Computed values

When silver aluminium diselenide (Pna2₁) is calculated with HSE06, the density is 4.883 g/cm³, the mean distance to the nearest neighbour is 2.457 Å, the lattice constant a is 6.978 Å, the lattice constant b is 8.415 Å, the lattice constant c is 6.781 Å and the mean distance from the Se site to its 4 nearest neighbours is 2.537 Å. Experiment gives AgAlSe2 (chalcopyrite, I-42d) a density of 5.07 g/cm³ (X-ray).
We ran vdW-DF3-opt1 on Hg₃ZnMg₂Sr₂Si₄ (Cm) and found that its formation energy is -0.22 eV/atom.
When zinc telluride (P6₃mc) (biaxially strained by -1% in the (0001) plane) is calculated with r2SCAN, the strain normal to the (0001) plane is 0.526 %.
We ran PBEsol on TiCaGe₂O₇ (C2) (biaxially strained by +0.5% in the (001) plane) and found that its theoretical smallest direct gap is 3.224 eV.
When SnMg₃SrN₄ (Cm) is calculated with HSE06, the theoretical band gap is 2.05 eV.
We ran CHGNet 0.3.0 (machine-learned potential) on FeB (Cmcm) and found that its volume is 8.0 Å³/atom. In the lab, FeB (Pnma) shows a volume of 8.23 Å³/atom (300 K, diffraction).
We ran vdW-DF2 on In3Ga3Sb2As4 (P3m1) and found that its lowest optical phonon at the zone centre (negative if imaginary) is 21.86 cm⁻¹.
When AuCs₂H₅ (I4mm) (biaxially strained by -2% in the (001) plane) is calculated with MS2, the hole mass (harmonic mean over directions) is 1.442 m_e, the energy relative to the unstrained cell is 1.305 meV/atom and the mean in-plane stress, positive in tension is -0.360 GPa.
When Pd₂SeS₃ (P2₁) (biaxially strained by -1.6% in the (001) plane) is calculated with r²SCAN+rVV10, the lattice constant a is 5.556 Å, the lattice constant b is 5.457 Å, the lattice constant c is 7.810 Å, the density is 5.442 g/cm³, the mean distance to the nearest neighbour is 2.213 Å and the shortest distance from Se to its first shell of neighbours is 2.235 Å.
We ran PET-MAD-S 1.6 (machine-learned potential) on Al₂SbAsS₆Se₂ (P1) and found that its bulk modulus is 21 GPa.
When CsSbN2 (Fd-3m) (at 4 GPa) is calculated with r²SCAN+D3(BJ), the volume is 21.0 Å³/atom.
When Si₉C₇ (R3m) is calculated with GFN1-xTB (tight binding), the density of states within about 0.4 eV of the Fermi level is 0.196 states/eV per atom.
We ran vdW-DF2 on CuAg₂Co₂ (R3m) and found that its magnetic moment is 0.60 μB/atom.
When TiZrCN (R3m) is calculated with LAK, the volume is 11.5 Å³/atom.
We ran HSE06 on Cd₂Ag₄SiGeS₈ (Pm) (biaxially strained by -1% in the (001) plane) and found that its volume is 22.7 Å³/atom.
We ran BLYP on aluminum orthoarsenate (Cmcm) and found that its theoretical smallest direct gap is 3.271 eV.